L21 ScNi2Ga by r2SCAN meta-GGA => volume 13.4 Å³ per atom [experiment: volume 13.67 Å³/atom (diffraction)]